Simulation summary

## rock-salt vanadium mononitride
DFT-PBEsol results
Poisson's ratio (Hill): 0.280
aggregate compressional wave velocity VP: 9.564 km/s
speed of sound (shear waves, polycrystal): 5.291 km/s
ΘD (elastic): 861.2 K
experiment: Debye temperature 527 K (NaCl type, 298 K, diffraction, X-ray Debye-Waller factors); VN (Fm-3m): Poisson's ratio 0.256 (film, VRH average of measured elastic constants)

## arsenic(III) selenide (C2/m)
PET-OMAD-S+D3(BJ) (machine-learned potential) results
cell volume per atom: 21.3 Å^3/atom
experiment: volume 23.13 Å³/atom (diffraction)